{"formula": "Pt15CdSi8", "sg": "I-4m2", "case": "single cadmium impurity atom", "xc": "r2SCAN", "remark": "with the Cd on Si", "dopant solution energy [eV]": 0.37, "dissolution energy per dopant atom at saturation [eV]": 1.00, "solute misfit volume ΔV [Å^3]": 10.2, "binding energy E_bind between a dopant atom and a vacancy [eV]": -0.21}
{"formula": "LiVP4O12·6H2O", "sg": "P-1", "xc": "r²SCAN+rVV10", "shear modulus [GPa]": 11, "modulus of elasticity in tension [GPa]": 29}
{"formula": "Pt2Si", "sg": "I4/mmm", "measured": "formation enthalpy = -213 kJ/mol (298 K)", "xc": "r2SCAN", "ΔEf [eV/atom]": -0.77}
{"formula": "MnFe4SiB2", "sg": "I4/mcm", "measured": "MnFe4SiB2 (alloy, tetragonal Cr5B3 type, I4/mcm): saturation moment per atom = 1.065 μB (5 K, SQUID magnetometry)", "xc": "r2SCAN", "net magnetic moment μ [μB per atom]": 1.38}
{"formula": "Lu31YO32(O2)16", "sg": "Cm", "xc": "r2SCAN", "ΔEf [eV/atom]": -3.20}
{"formula": "Ag2HgSnTe2Se2", "sg": "C2", "xc": "r²SCAN+rVV10", "cell volume per atom [Å^3/atom]": 30.4}
{"formula": "scheelite-type LuVO4", "sg": "I41/a", "xc": "DD-r²SCANH with spin-orbit coupling", "DD-r²SCANH direct–fundamental gap difference Eg,dir − Eg [eV]": 0.00}
{"formula": "SrTm2O4", "sg": "Pnma", "xc": "the study of doping limits (r²SCAN, against HSE06's band edges)", "n-type doping limit below the CBM [eV]": 0.29, "p-type Fermi level limit above Ev [eV]": 0.43}
{"formula": "Ni3In2O8", "sg": "C2/m", "case": "point defect V_O^{×}", "xc": "r2SCAN", "change in net magnetic moment per vacancy [μB]": 0.00}
{"formula": "MnCo2", "sg": "P-3m1", "case": "point defect Ne_i", "xc": "r2SCAN", "Ne binding energy (one added atom) [eV]": -7.07, "lattice volume expansion due to a single neon interstitial [Å^3]": 22.1, "net spin moment change of the simulation cell after inserting one neon atom [μB]": 1.41}
{"formula": "TiCoNi2", "sg": "Amm2", "case": "point defect V_Ni^{×}", "xc": "r2SCAN", "change in net magnetic moment per vacancy [μB]": -0.17}
{"formula": "double perovskite NaBa2IO6", "xc": "HSE06", "calculated smallest valence-to-conduction band separation at the same k-point [eV]": 4.52}
{"formula": "AgPS3", "sg": "C2/m", "xc": "a learned potential, on slabs that it relaxed and DFT didn't", "Wulff-averaged surface energy from slabs optimized by a machine learning interatomic potential without DFT relaxation [J m⁻²]": 0.24, "fractional contribution of the dominant facet family to the Wulff surface area, using MLFF-relaxed rather than DFT-relaxed slabs [%]": 61, "Wulff shape flatness (MLIP-relaxed slabs, no DFT relaxation)": 1.509, "Wulff shape elongation (MLIP-relaxed slabs, no DFT relaxation)": 1.29, "sphericity of the equilibrium crystal shape from slabs relaxed with a machine-learning potential rather than DFT": 0.82}
{"formula": "Hg3ZnTe4", "sg": "I-42m", "xc": "HSE06+D3", "calculated electronic band gap [eV]": 0.59}
{"formula": "La3GaO6", "sg": "Cmc21", "xc": "HSE06", "calculated smallest valence-to-conduction band separation at the same k-point [eV]": 5.61, "calculated band gap including spin-orbit coupling [eV]": 5.46}
{"formula": "(101) L10 TiIr surface", "xc": "r2SCAN", "Ead (intact H2O, r2SCAN) [eV]": -1.02}
{"formula": "Fe5Ni6Ge", "sg": "P4/mmm", "xc": "r2SCAN", "ΔEf [eV/atom]": -0.11}
{"formula": "LaMo2SbO9", "sg": "C2/c", "xc": "r2SCAN", "D_calc [g/cm³]": 4.45, "formation energy with respect to competing phases [meV/atom]": -5, "cohesive energy Ec [eV/atom]": 5.72}
{"formula": "Cd4ZnS5", "sg": "R3m", "case": "point defect Cu_Zn", "xc": "the study of a defect (r²SCAN, against HSE06's band edges, with one trapped carrier's self-interaction removed)", "E_form (mid-gap Fermi level, growth conditions favoring the defect) [eV]": 0.17}
{"formula": "LaCuOSe", "sg": "P4/nmm", "xc": "r2SCAN", "shear modulus [GPa]": 33, "modulus of elasticity in tension [GPa]": 88}
{"formula": "(11-20) Mg2OsCu3 surface", "sg": "R-3m", "xc": "r2SCAN", "electron work function [eV]": 4.38}
{"formula": "Ca7CoZr12O32", "sg": "Cm", "xc": "HSE06", "calculated electronic band gap [eV]": 4.93}
{"formula": "Ca5Ge3O11", "sg": "P-1", "xc": "r2SCAN", "net magnetic moment μ [μB per atom]": 0.00}
{"formula": "altaite (lead monotelluride)", "case": "(311)-oriented surface", "xc": "r2SCAN", "surface energy γ [J m⁻²]": 0.30}